First-principles data

NaHgPbSb in F-43m
functional: LAK
hole mass (harmonic mean over directions): 0.229 m_e

Ti3Pd5 in P4/mmm, at 15 GPa
functional: HSE12s+SOC
calculated band gap: 0.00 eV

MnNi6Zn in P4/mmm
functional: r²SCAN
density of states within about 0.2 eV of the Fermi level: 0.659 states/eV per atom
spin polarisation near the Fermi level: -49.23 %
largest spin moment on one atom: 3.558 μB

Hf2VS2Se4 in Cm, +1% biaxial strain in the (001) plane
functional: rev-vdW-DF2
net moment: 0.13 μB per atom

Cd2HgMg2S4Se in C2, C2 order with 50% unlike pairs
functional: r²SCAN
energy of formation: -0.90 eV per atom

BaPbTa2O6 in P4/mmm
functional: MACE-MPA-0 (machine-learned potential)
energy of formation: -2.62 eV per atom

Fe3Si4 in C2/m, spins alternating (010) planes
functional: PBEsol
volume: 12.4 Å³ per atom

TaNb2MoS8 in P-6m2
functional: HSEsol
density of states within about 0.4 eV of the Fermi level: 0.429 states/eV per atom

W3MoSi8 in Cmmm
functional: MACE-MPA-0 (machine-learned potential)
volume: 13.5 Å³ per atom

AuBr3 in P21/c, on the lattice of AuCl3
functional: rev-vdW-DF2
mean distance to the nearest neighbour: 2.453 Å
mean distance from the Br site to its first shell of neighbours: 2.470 Å

LuMn2Sn2 in I4/mmm, -4.5% biaxial strain in the (100) plane
functional: PBEsol
remark: not the ground state
volume: 19.6 Å³ per atom

wurtzite MgSe in P6_3mc
functional: PET-MAD-S 1.6 (machine-learned potential)
volume: 26.4 Å³ per atom

Ba3As2Bi in P-62m
functional: PET-OMat-S+D3(BJ) (machine-learned potential)
bulk modulus: 31 GPa

Pd3Cd in Pm-3m
functional: PET-MAD-S 1.6 (machine-learned potential)
volume: 15.8 Å³ per atom

Ba2SrCaP2O in Immm
functional: MS-PBEl
volume: 27.8 Å³ per atom

K2LiScBr6 in I4/m, +1.5% biaxial strain in the (001) plane
functional: WC
energy relative to the unstrained cell: 1.097 meV/atom
mean in-plane stress, positive in tension: 0.430 GPa

Ge4SeTe3 in Cm
functional: HSE06
energy of formation: -0.08 eV per atom

Gd2CuO4 in I4/mmm
functional: r²SCAN
net moment: 2.01 μB per atom

BaVMnP2 in I-4m2
functional: PET-OMat-S (machine-learned potential)
remark: without LO-TO splitting
top optical phonon: 365 cm⁻¹

Cs2SnF6 in Fm-3m
functional: SevenNet-l3i5 (machine-learned potential)
remark: without LO-TO splitting
top optical phonon: 514 cm⁻¹

MnFe3PdNi3 in Imm2
functional: MACE-MPA-0 (machine-learned potential)
bulk modulus: 154 GPa

C10H12P2 in P-1
functional: r2SCAN+D3(BJ)
calculated band gap: 2.74 eV

Cu2GeSe3 in Cm
functional: SOGGA11
remark: doubtful: it includes the strain energy of another functional's geometry
energy of formation: -0.06 eV per atom
lab value: Cu2GeSe3 (Cc): formation enthalpy = -170 kJ/mol (at 298 K, by electromotive force measurements)

Cd2HgSe3 in I4/mmm
functional: LDA
density of states within about 0.2 eV of the Fermi level: 0.381 states/eV per atom

Ge2S3H2 in R-3, -1.5% biaxial strain in the (0001) plane
functional: SevenNet-l3i5+D3(BJ) (machine-learned potential)
remark: doubtful: it relaxed to a cell whose proportions differ from the given one's by over 8%
volume: 19.5 Å³ per atom

NbPd in P4/nmm
functional: r²SCAN
volume: 16.5 Å³ per atom

CoV3Ge2 in P3m1
functional: PET-OMat-S (machine-learned potential)
energy of formation: -0.20 eV per atom

Mn3CoGa4 in P4/mmm, on the lattice of Mn3CoAl4
functional: PBEsol+DMFT
calculated band gap: 0.00 eV

PX-phase PbTiO3, at 5 GPa
functional: r²SCAN
calculated smallest direct gap: 2.466 eV

V6TeSe in P3, at 12 GPa
functional: PBEsol
volume: 12.8 Å³ per atom

SrMnTeO6 in P312
functional: SevenNet-0 (machine-learned potential)
elastic constant C44: 33.39 GPa
Poisson's ratio (Hill average): 0.301
longitudinal speed of sound in a polycrystal: 5.319 km/s
transverse speed of sound in a polycrystal: 2.837 km/s
elastic Debye temperature: 391.2 K

LuLiSn2 in P4/nmm
functional: PBEsol
density of states within about 0.2 eV of the Fermi level: 0.493 states/eV per atom